α-CF4 (C2/c)
functional: HSE06+D3
volume: 13 Å³ per atom
measured: volume = 13.32 Å³/atom (diffraction)

Ni-Co-Pt compound Ni5Co2Pt4 (No. 8)
functional: MACE-MPA-0 (machine-learned potential)
volume: 13 Å³ per atom

L21 Co2MnSn, +0.5% equibiaxial strain in (111)
functional: r²SCAN
volume: 13 Å³ per atom
measured: unstrained Co2MnSn (Fm-3m): volume = 13.57 Å³/atom (diffraction)

CH7N7O4 (No. 7)
functional: HSE06+D3
volume: 9 Å³ per atom
measured: volume = 9.59 Å³/atom (293 K, diffraction)

Co-Cu compound Co5Cu2 (No. 71)
functional: r²SCAN
volume: 11 Å³ per atom

Ir3Te4 (R-3m), -1.6% biaxial strain in the (11-20) plane
functional: PBEsol
volume: 22 Å³ per atom

GeO8SiZn4 (No. 12)
functional: rigid-ion Morse (force field)
volume: 10 Å³ per atom

CGaTa2 MAX phase (No. 194), +1% equibiaxial strain in (0001)
functional: PBEsol
volume: 14 Å³ per atom

magnesium mercury selenide (MgHg5Se6) (No. 155)
functional: r²SCAN
volume: 29 Å³ per atom

Pt-Pd-Cu compound Pt3Pd4Cu (No. 139), at a pressure of 15 GPa
functional: EAM (force field)
volume: 14 Å³ per atom

Ni-Ag-Cu compound NiAgCu2 (No. 10)
functional: PBEsol
volume: 12 Å³ per atom

AsGaInP (No. 25), +1.6% equibiaxial strain in (001)
functional: r²SCAN
volume: 25 Å³ per atom

Cr3C2 (Cmcm), +3% biaxial strain in the (001) plane
functional: HSE06
volume: 9 Å³ per atom
measured: unstrained Cr3C2 (Pnma): volume = 9.02 Å³/atom (diffraction)

CaN2O8Ti (No. 12)
functional: PBEsol
volume: 11 Å³ per atom

NbSe7TeW3 (No. 156), +3% uniaxial deformation along [1-100]
functional: rVV10
volume: 23 Å³ per atom

Y4Rh2Co2BC (I4/mmm), -1.5% uniaxial strain along [001]
functional: SevenNet-l3i5 (machine-learned potential)
volume: 18 Å³ per atom

HgMn4S4Te (No. 8)
functional: PBEsol
volume: 23 Å³ per atom

lanthanum yttrium oxide (La7YO12) (No. 6), at a pressure of 6 GPa
functional: PBEsol
volume: 14 Å³ per atom

Ni-Cu-In compound NiCu8In5 (No. 38)
functional: r²SCAN
volume: 15 Å³ per atom

ordered Si1.5Sn0.5C (No. 156), -0.75% equibiaxial strain in (0001)
functional: HSE06
volume: 15 Å³ per atom

Au4Zn5 (I4/mmm)
functional: PBEsol
volume: 15 Å³ per atom

GeS4Se4Sn3 (No. 10)
functional: PET-MAD-S 1.6+D3(BJ) (machine-learned potential)
volume: 24 Å³ per atom

C6H12O6Re2S2 (No. 2)
functional: LDA
volume: 10 Å³ per atom
measured: volume = 11.32 Å³/atom (173 K, diffraction)

Ca-La-Cd compound CaLaCd (No. 107)
functional: rMS-RPBEl
volume: 34 Å³ per atom